| Compound | Space group | System | Method | Remark | Result | expt. |
|---|---|---|---|---|---|---|
| Na2YBiTe3Se | Pm | -1% isotropic strain within the (010) plane | DFT (r2SCAN) | without LO-TO splitting | ω_max(Γ) 181 cm⁻¹ | - |
| cesium nitrate | R3m | - | DFT (PBEsol) | - | mean atomic volume 20.5 Å3/atom | CsNO3 (P31): volume = 17.70 Å³/atom (diffraction) |
| Al8NP7 | P-4m2 | - | PET-MAD-S 1.6 (machine-learned potential) | without LO-TO splitting | ω_max(Γ) 536 cm⁻¹ | - |
| Y2GaP | C2/m | - | N12 | - | mean density of states in a window of roughly ±0.4 eV centred on EF 0.470 states/eV per atom | - |
| Al4Se3SCl4 | P1 | - | revTPSS | doubtful: it includes the strain energy of another functional's geometry | heat of formation -1.21 eV/atom | - |
| SiGe | R-3m | +3% isotropic strain within the (11-20) plane | hybrid DFT (HSE06) | - | calculated minimum direct energy gap 1.146 eV | - |
| Sc2Ga3N5 | Imm2 | - | DFT (r2SCAN) | - | orientationally averaged effective hole mass (harmonic average) 0.767 m₀ | - |
| Cs3KAu2AsP | Pm | - | PET-MAD-S 1.6 (machine-learned potential) | - | θD from elastic constants 116.2 K | - |
| BeHgZnTe3 | Imm2 | - | DFT (PBEsol) | doubtful | mean electronic dielectric constant ε∞ 10.32; isotropic average of the lattice thermal conductivity tensor at 300 K 2.895 W m⁻¹ K⁻¹; isotropic average of the lattice thermal conductivity tensor at 300 K in the absence of isotopic disorder 2.949 W m⁻¹ K⁻¹; direction-averaged n(0) 3.213 | - |
| In4GaAsSb4 | Imm2 | under biaxial strain of +2.4% in the (001) plane, other dimensions fixed | PET-OMat-S (machine-learned potential) | - | lowest q = 0 optical phonon frequency ν_opt (minus sign if imaginary) 34.43 cm⁻¹ | - |
| Cu2GeS2Se | Imm2 | -0.5% isotropic strain within the (001) plane | DFT (r2SCAN) | - | mean density of states in a window of roughly ±0.2 eV centred on EF 0.036 states/eV per atom; ΔE vs. the undeformed cell 0.282 meV atom⁻¹; average in-plane stress (tensile positive) -0.480 GPa | - |
| W2Ti4C5Si | P3m1 | - | hybrid DFT (HSE06) | doubtful: it includes the strain energy of another functional's geometry | heat of formation -0.25 eV/atom | - |
| YPd3Ga4 | P4/mmm | - | PET-OMat-S (machine-learned potential) | without LO-TO splitting | ω_max(Γ) 202 cm⁻¹ | - |
| Zn4S3Se | Pmm2 | - | hybrid DFT (HSE06) | - | mean atomic volume 20.7 Å3/atom | - |
| ZrSn2Se6 | C2/m | - | rVV10 | without LO-TO splitting | ω_max(Γ) 227 cm⁻¹ | - |
| Ca2CdI6 | C2/m | - | HSE06+D3(BJ) | - | B0 18 GPa | - |